Calculated properties

| compound | space group | system | theory | remark | top optical phonon [cm-1] | measured |
|---|---|---|---|---|---|---|
| rhombohedral AlAs₂In₃Sb₂ | R3m | (0001) in-plane biaxial strain of +2.4% | DFT-r2SCAN | without LO-TO splitting | 344 | - |
| TiSnTaSe6 | P3m1 | - | HSE06+D3(BJ) | without LO-TO splitting | 332 | - |
| Mg3Y6Cu2Ni | Cmmm | +0.5% biaxial strain in the (010) plane | PET-OMat-S (machine-learned potential) | without LO-TO splitting | 228 | - |
| Na2CaSnSTe3 | Cm | +3% biaxial strain in the (100) plane, other dimensions held | DFT-r2SCAN | without LO-TO splitting | 300 | - |
| cubic PtTaTiW | F4̄3m | - | EAM (force field) | without LO-TO splitting | 227 | - |
| orthorhombic BaSe₆Sn₂Sr | Amm2 | - | DFT-PBEsol | without LO-TO splitting | 170 | - |
| monoclinic Ge₅S₄Te | C2/m | - | DFT-PBEsol | without LO-TO splitting | 224 | - |
| trigonal CdMg₂O₆Zn₃ | P3m1 | - | DFT-PBEsol | without LO-TO splitting | 606 | - |
| AlB2-type titanium diboride | P6/mmm | uniaxial ε_[112̄0] = -2.25%, ε⊥ = 0 | DFT-r2SCAN | without LO-TO splitting | 963 | - |
| hexagonal diamond Si | P63/mmc | -1% biaxial strain in the (11-20) plane | PET-OMAD-S (machine-learned potential) | without LO-TO splitting | 505 | unstrained Si (4-layer polytype, P63/mmc): highest zone-centre phonon 516 cm⁻¹ (powder, Raman at room temperature) |
| WRh2Cu | I4/mmm | - | BEEF-vdW | without LO-TO splitting | 224 | - |
| NaBrCl2 | R-3m | - | PET-MAD-S 1.6 (machine-learned potential) | doubtful: it relaxed to a cell whose proportions differ from the given one's by over 8%; without LO-TO splitting | 276 | - |
| tetragonal KLiNaSe₄V | I4̄ | - | DFT-r2SCAN | without LO-TO splitting | 369 | - |
| rhombohedral potassium tantalate (KTaO₃) | R3̄ | - | MACE-MPA-0 (machine-learned potential) | without LO-TO splitting | 761 | KTaO3 (phase not stated): highest zone-centre phonon 829 cm⁻¹ (2 K, LO4 mode, normalized to zero stress, stress-induced Raman) |
| orthorhombic AlIn₄N₅ | Imm2 | uniaxial ε_[010] = +2.4%, ε⊥ = 0 | DFT-PBEsol | without LO-TO splitting | 636 | - |
| tetragonal AgCu₂SbTe₄ | I4̄2m | - | DFT-PBEsol | without LO-TO splitting | 185 | - |